Calculated properties

Compound, Theory, Compression modulus [GPa], experimental value
K2NiF4-type Sr2MnO4, r²SCAN+U, 138, "bulk modulus = 129 GPa (layered perovskite, quoted from earlier high-pressure experiment)"